Computed values

## tetragonal Al3Co3Ti2 [P-4m2, #115]
DFT (PBE) results
D(E) averaged from about 0.2 eV below to about 0.2 eV above EF: 0.995 states/eV per atom

## monoclinic In2Ni3Sb2 [C2/m, #12], (001)-plane biaxial strain: -1.5%
r2SCAN meta-GGA results
largest Ni–ligand distance in the first coordination shell: 2.899 Å
out-of-plane strain ε⊥ for the (001) orientation: 1.433 %

## tetragonal Bi2LuO4Cl [P4/mmm, #123], (001)-plane biaxial strain: -1.5%
DFT (PBE) results
static relative permittivity: 23.5

## Pb2BiNbO6 [P4/mmm]
DFT (PBEsol) results
remark: doubtful: it includes the strain energy of another functional's geometry
E_form: -1.52 eV/atom

## rock salt strontium telluride
DFT (PBEsol) results
bulk modulus: 36 GPa
observed: bulk modulus = 40 GPa (powder, high-pressure X-ray diffraction)

## PtTe2 [P-3m1]
PBE+D3(BJ) results
D(E) averaged from about 0.2 eV below to about 0.2 eV above EF: 0.436 states/eV per atom

## cubic potassium niobate [Pm-3m, #221], +3% biaxial strain in (001), no Poisson relaxation
DFT (PBEsol) results
energy relative to the unstrained structure: 30.86 meV per atom
direction-averaged in-plane stress σip (positive for tension): 12.32 GPa

## Ba2ZrTiO6 [P4/mmm]
HSE03 results
theoretical energy band gap: 3.40 eV
observed: Ba2ZrTiO6 (alloy, Pm-3m): band gap = 3.3 eV (diffuse reflectance)